WAlO4 (C2/m, no. 12) was studied in r2SCAN, Reuss's bound at 300 K, where its Reuss bulk modulus KR at room temperature (r2SCAN) equals 255.4 GPa.

wurtzite BeTe (P6_3mc, no. 186) was studied in r2SCAN, Reuss's bound at 300 K, where its Reuss bulk modulus KR at room temperature (r2SCAN) equals 56.7 GPa. Experiment gives BeTe (F-43m) a bulk modulus of 66.8 GPa.

Cu3As (Pmmn, no. 59) was studied in r2SCAN, Reuss's bound at 300 K, where its Reuss bulk modulus KR at room temperature (r2SCAN) equals 116.4 GPa.

Rh5NiLa8 (I-4, no. 82) was studied in r2SCAN, Reuss's bound at 300 K, where its Reuss bulk modulus KR at room temperature (r2SCAN) equals 56.8 GPa.

Zn4B6O13 (I-43m, no. 217) was studied in r2SCAN, Reuss's bound at 300 K, where its Reuss bulk modulus KR at room temperature (r2SCAN) equals 193.6 GPa. In the lab, Zn4B6O13 (I-43m) shows a bulk modulus of 196 GPa (from ultrasonic elastic constants).

BeMg3Si2O8 (R3, no. 146) was studied in r2SCAN, Reuss's bound at 300 K, where its Reuss bulk modulus KR at room temperature (r2SCAN) equals 124.1 GPa.

Within r2SCAN, Reuss's bound at 300 K, Be6Ge2SiO12 (P-1, no. 2) is found to have a Reuss bulk modulus KR at room temperature (r2SCAN) of 172.9 GPa.

BeW6O12 (R3) was studied in r2SCAN, Reuss's bound at 300 K, where its Reuss bulk modulus KR at room temperature (r2SCAN) equals 148.2 GPa.

Within r2SCAN, Reuss's bound at 300 K, LuAP (AlLuO3) is found to have a Reuss bulk modulus KR at room temperature (r2SCAN) of 212.5 GPa.

Within r2SCAN, Reuss's bound at 300 K, Zn2Ag9Si2 (I-43m, no. 217) is found to have a Reuss bulk modulus KR at room temperature (r2SCAN) of 88.0 GPa.

Within r2SCAN, Reuss's bound at 300 K, Co4TaHf (F-43m, no. 216) is found to have a Reuss bulk modulus KR at room temperature (r2SCAN) of 194.5 GPa.

TcMn3Si4 (R3) was studied in r2SCAN, Reuss's bound at 300 K, where its Reuss bulk modulus KR at room temperature (r2SCAN) equals 160.0 GPa.